Within PBE+D3(BJ), orthorhombic ordered Ga0.5Al0.5N in #31 (remark: doubtful: it includes the strain energy of another functional's geometry) is found to have an energy of formation of -1.06 eV/atom.
tetragonal Th2Ag in #140 was studied in GGA-PBEsol, where its density of states within about 0.2 eV of the Fermi level equals 1.238 states/eV per atom, its shear modulus (Hill average) equals 29.40 GPa, its Young's modulus (Hill average) equals 78.83 GPa, its elastic constant C11 equals 120.4 GPa, its elastic constant C12 equals 70.54 GPa and its elastic constant C13 equals 60.93 GPa.
A (100) slab of orthorhombic AgCuAl2 in #44 (slab thickness = 5.8 Å) was studied in r²SCAN (remark: doubtful: it includes the strain energy of another functional's geometry), where its surface energy equals 0.97 J/m2.
tetragonal Sr2HfTiO6 in #87 was studied in GGA-PBEsol (remark: without LO-TO splitting), where its top optical phonon equals 820 cm-1.
Within HSE, monoclinic MgCd2Hg3S6 in #8 is found to have a calculated widest gap near the Fermi level of 1.359 eV and a calculated gap between filled and empty levels of 1.359 eV.
half-Heusler TiPtSn in F-43m was studied in r²SCAN, where its lattice constant a equals 6.188 Å. In experiments on it, a = 6.16 Å (diffraction).
Within r²SCAN, zincblende gallium arsenide in #216 is found to have a mean electron mass of 0.05 m_e. Experimentally, it has an electron mass of 0.067 m_e (bulk).
Within PET-OMAD-S (machine-learned potential), the (001) surface of MgAg2 in Cmcm (9.5 Å film) is found to have a surface energy of 0.91 J/m2.
Within LDA, a (10-10) slab of NiAs-type magnesium telluride in #194 (slab thickness = 10.9 Å) is found to have an ionization energy of 6.06 eV.
Within GGA-PBE, monoclinic Tl2ZnI2Cl2 in #4 is found to have a mean distance from I to its nearest neighbour of 2.651 Å and a mean distance from Cl to its nearest neighbour of 2.289 Å.
Within GGA-PBE, a (11-20) slab of rhombohedral Sn4C3Ge in #160 (slab thickness = 3.8 Å) is found to have an electron affinity of 4.19 eV.
hexagonal Tl3InGa2C3 in #189 was studied in GGA-PBEsol (remark: without LO-TO splitting), where its top optical phonon equals 716 cm-1.
orthorhombic TaNbW2Mo2 in #38 was studied in GGA-PBEsol, where its density of states within about 0.2 eV of the Fermi level equals 0.479 states/eV per atom.
A (001)-oriented film of Ni3In2Sb2 (~10 Å thick, indexed on the ordered crystal's axes, outermost Ni replaced by Cu) was studied in GGA-PBE, where its mean distance to the nearest neighbour equals 2.611 Å, its height between the outermost atoms equals 8.501 Å and its distance from a replaced site to the nearest atom of the rest of the film equals 2.532 Å.
Within GLLB-SC, a sheet of Ga2SeS is found to have a hole mass (harmonic mean over directions) of 3.100 m_e.
Within MACE-MPA-0 (machine-learned potential), monoclinic Ga2Al3P2As3 in #8 is found to have a shear modulus (Hill average) of 39.21 GPa, a Young's modulus (Hill average) of 101.6 GPa, a Poisson's ratio (Hill average) of 0.296, a Vickers hardness (empirical estimate) of 5.921 GPa, a longitudinal speed of sound in a polycrystal of 5.991 km/s and a transverse speed of sound in a polycrystal of 3.225 km/s.